Simulation summary

According to MACE-MPA-0 (machine-learned potential), tetragonal GeSc2S4 [#119] has an average volume per atom of 20.9 A^3/atom.
At the rev-vdW-DF2 level, GeBiSbSe4 [R3m] shows an average volume per atom of 26.6 A^3/atom.
At the DFT (PBEsol) level, Pb3CdTe4 [R-3m] shows an average volume per atom of 31.7 A^3/atom.
According to DFT (PBEsol), Al5InP3As3 [Cm] has an average volume per atom of 22.4 A^3/atom.
Experimentally, Ge2N2O (Cmc21) has a volume of 13.68 Å³/atom (diffraction). At the DFT (PBE) level, orthorhombic Ge2N2O [#36] shows an average volume per atom of 14.3 A^3/atom.
At the DFT (PBE) level, Ba2ZrTiO6 [P4mm] shows an average volume per atom of 14.2 A^3/atom.
At the PET-OMAD-S (machine-learned potential) level, tetragonal SnSiO4 [#141] shows an average volume per atom of 10.7 A^3/atom.
At the DFT (PBEsol) level, Ba2ReGeO6 [P-3m1] shows an average volume per atom of 14.8 A^3/atom.